Simulation summary

HfTaCN (space group No. 160) by DFT (PBEsol) => electronic density of states near the Fermi level (within about 0.2 eV) 0.291 states/eV per atom, average electron speed at the Fermi level 7.853 10⁵ m/s, direction-averaged Drude plasma frequency 7.002 eV, ab-plane unscreened plasma frequency 7.592 eV, intraband plasma frequency ωp (E ∥ c) 5.637 eV, direction-averaged resistivity scaling figure of merit (ρ0λ) 8.844 10⁻¹⁶ Ω m²
antiperovskite AlGd3C, biaxially strained by -1.2% in the (001) plane by optB88-vdW+U+SOC => electronic density of states near the Fermi level (within about 0.2 eV) 0.513 states/eV per atom, largest on-site spin moment 6.863 Bohr magnetons, magnitude of the largest atomic orbital magnetic moment 0.006 Bohr magnetons
Ca2AuCu (space group Fm-3m) by vdW-DF-cx => formation energy -0.4 eV/atom
hexagonal VSi2, [11-20]–[1-100] shear strain: +0.75% by DFT (PBEsol) => computed electronic band gap 0.0 eV; vs experimental value: unstrained VSi2 (P6222): band gap 0 eV (a metal, no gap)
Ti4Al3Ag (space group I4/mmm) by DFT (PBEsol) => bulk elastic modulus 124 GPa
SnThNa2S4 (space group No. 10) by r2SCAN meta-GGA => computed direct band gap 1.722 eV
Ag8CuCo (space group No. 65), lattice fixed to that of CoCuPt8 by EAM (force field) => lowest zone-center optical phonon frequency (negative if imaginary) 92.60 cm^-1
chalcopyrite CdGeAs2 (space group No. 122) by DFT-LDA => ω_max(Γ) of the simulation cell 263.6 cm^-1
Ir4YCa (space group No. 216), biaxially strained by +3% in the (001) plane by OFR2 => computed electronic band gap 0.0 eV
Pb2CaBr6 (space group No. 12) by rVV10 => directionally averaged hole effective mass (harmonic mean) 1.785 m_e, Voigt–Reuss–Hill shear modulus 8.28 GPa, VRH-averaged elastic modulus E 21.95 GPa, νH 0.325
SnPb2MgSe2S2 (space group No. 10) by MACE-MPA-0 (machine-learned potential) => Debye temperature from elastic wave velocities 207.8 K
Fe2MnMo3W3Nb3 (space group No. 44) by r2SCAN meta-GGA (remark: doubtful) => electronic density of states near the Fermi level (within about 0.4 eV) 0.632 states/eV per atom, degree of spin polarisation around EF 12.72 %, ω_max(Γ) of the simulation cell 262.9 cm^-1, largest on-site spin moment 2.374 Bohr magnetons, formation energy referenced to the F-43m phases of NbWMoMn and NbWMoFe 0.919 meV/atom
B3 AlP, +2.4% [111] uniaxial strain by DFT-LDA => strain-induced change in total energy 5.369 meV/atom, uniaxial tensile stress (negative in compression) 3.589 GPa
TaRhBa2O6 (space group No. 225) by r2SCAN meta-GGA (remark: doubtful) => directionally averaged hole effective mass (harmonic mean) 2.112 m_e
InAgMg2Se4 (space group No. 121), biaxially strained by +1.5% in the (100) plane by HSE06 hybrid DFT => computed direct band gap 2.076 eV, strain-induced change in total energy 1.659 meV/atom, mean in-plane stress (negative in compression) 0.643 GPa
CdAsP (space group I212121) by GLLB-SC => computed electronic band gap 0.8 eV
MoTa4Ti (space group No. 12), -0.75% [100] uniaxial strain by EAM (force field) => strain-induced change in total energy 0.475 meV/atom, uniaxial tensile stress (negative in compression) -1.153 GPa
Ta4Ti2ZrHfGe4 (space group No. 38), pressurized to 8 GPa by optB86b-vdW => electronic density of states near the Fermi level (within about 0.4 eV) 0.545 states/eV per atom
Ca2MgAsClI2 (space group Pm) by PET-MAD-S 1.6 (machine-learned potential) => volume 37 Å3/atom
Mg3BeSe4 (space group P-43m) by SOGGA => aggregate compressional wave velocity VP 4.788 km/s, aggregate shear-wave velocity VS 2.338 km/s, Debye temperature from elastic wave velocities 273.2 K
CoPt3 (space group Pm-3m) by DFT (PBEsol) => volume 14 Å3/atom; vs experimental value: volume 14.06 Å³/atom (diffraction)
InK4I4Br (space group No. 8) by DFT (PBEsol) => bulk elastic modulus 14 GPa
Ga5P2As2Sb (space group No. 44) by HSE06 hybrid DFT => computed electronic band gap 1.3 eV
Al2InN3 (space group No. 36) by DFT (PBEsol) => bulk elastic modulus 179 GPa
PbAg2Br4 (space group No. 12) by r2SCAN meta-GGA (remark: doubtful: it relaxed to a cell whose proportions differ from the given one's by over 8%) => computed direct band gap 2.982 eV
WTiS2Se2 (space group P-6m2), on the lattice of WNbS2Se2 by rVV10 (remark: without LO-TO splitting) => top zone-centre optical mode 391 cm^-1
HfNbCr4 (space group F-43m) by DFT-LDA => volume 14 Å3/atom
Ru2TbB2 (space group No. 139) by DFT (PBEsol) (remark: without LO-TO splitting) => top zone-centre optical mode 565 cm^-1
RuN2 (space group No. 58), +3% [001] uniaxial strain by HSE12s => computed electronic band gap 0.0 eV
HgZn3Se2STe (space group No. 6) by HSE06 hybrid DFT => volume 25 Å3/atom
Pd2Pt (space group No. 63) by HSE06 hybrid DFT => volume 15 Å3/atom
33R-SiC by SG4 => volume 10 Å3/atom; vs experimental value: SiC (P3m1): volume 10.34 Å³/atom (diffraction)